Computed values

When Ag2SO4 [Fddd] is calculated with r2SCAN+rVV10, the density is 5.71 g/cm³ and the cohesive energy is 3.99 eV/atom. Experimentally, it has a density of 5.45 g/cm³ (orthorhombic).
We ran DFT (PBE) on Cs2NaFeCl6 double perovskite [Fm-3m] and found that its volume is 29.2 Å³/atom. Measurements on it find a volume of 27.64 Å³/atom (300 K, diffraction).
We ran DFT (r2SCAN) on hexagonal Na2Co3Ni9As7 [P-6] and found that its formation energy is -0.30 eV/atom.
We ran DFT (PBE) on NaCl-type gadolinium monoxide and found that its density is 9.75 g/cm³, its energy above competing phases is 85 meV/atom, its cohesive energy is 6.20 eV/atom and its states at Fermi level is 0.56 per eV per atom.
We ran HSEsol on hexagonal SrAgAs [P6_3/mmc] and found that its calculated band gap is 0.40 eV.
When Tl3TaS4 [I-43m] is calculated with hybrid DFT (HSE06), the calculated band gap is 3.29 eV. Measurements on it find a band gap of 2.6 eV.
When Hf5Sn2Te3Se9 [Cm] is calculated with r2SCAN+rVV10, the formation energy is -1.20 eV/atom.
When tetragonal TlAuI2 [I4/mcm] is calculated with r2SCAN+rVV10, the volume is 36.3 Å³/atom.
When tetragonal La2CoAgSb4 [P4/nmm] is calculated with DFT (r2SCAN), the formation energy is -0.79 eV/atom.
We ran DFT (r2SCAN) on Sm2Zn6As7 [P3m1] and found that its density is 6.07 g/cm³ and its states at Fermi level is 0.204 per eV per atom.
We ran r2SCAN+U on Rb2VCl6 [I4/mmm] (remark: the magnetic order is undecided) and found that its magnetic moment is 0.11 μB/atom.
When tetragonal EuMgIn3 [I-4m2] is calculated with DFT (PBE), the largest atomic moment is 6.90 μB, the magnetisation is 0.59 T, the size of the spin polarisation at Fermi level is 18 % and the lead of parallel spins over the best other order is 2 meV per magnetic atom.
We ran DFT (PBE) on cubic MgPt [P2_13] and found that its magnetic moment is 0.00 μB/atom.
When tetragonal KFeRuO4 [I-4] is calculated with DFT (PBE), the volume is 17.9 Å³/atom.
When monoclinic Sr(OH)2·2H2O [Cm] is calculated with r2SCAN+rVV10, the calculated least direct gap is 4.43 eV.
We ran DFT (r2SCAN) on monoclinic Sr2Co2O5 [Cc] and found that its volume is 13.3 Å³/atom. In the lab, Sr2Co2O5 (Ima2) shows a volume of 13.36 Å³/atom (diffraction).
We ran r2SCAN+U+rVV10 on brucite-type ferrous hydroxide and found that its largest atomic moment is 3.52 μB, its magnetisation is 0.00 T and its lead of parallel spins over the best other order is -1 meV per magnetic atom. Measurements on it find an ordered moment of 3.5 μB (for Fe, 10 K, neutron powder diffraction).
We ran DFT (PBE) on orthorhombic MgZnO2 [Pna2_1] and found that its magnetic moment is 0.00 μB/atom.
We ran DFT-LDA on Pd4Pt3Cu4 [C2/m] and found that its formation energy is -0.07 eV/atom.
We ran hybrid DFT (HSE06) on Zn7In11Sn7P25 [P1] and found that its calculated least direct gap is 1.48 eV.
We ran DFT (r2SCAN) on triclinic Cs3CuCoO5 [P-1] and found that its largest atomic moment is 1.87 μB, its magnetisation is 0.00 T and its lead of parallel spins over the best other order is -2 meV per magnetic atom.
When rhombohedral Sr3MoO6 [R-3] is calculated with DFT (r2SCAN), the density is 5.08 g/cm³, the energy above competing phases is 33 meV/atom and the cohesive energy is 5.65 eV/atom.
When orthorhombic Cs2Hg3S4 [Ibam] is calculated with r2SCAN+rVV10, the formation energy is -0.75 eV/atom.
We ran r2SCAN+rVV10 on triclinic BaSbO2(OH)3 [P-1] and found that its bulk modulus is 60 GPa.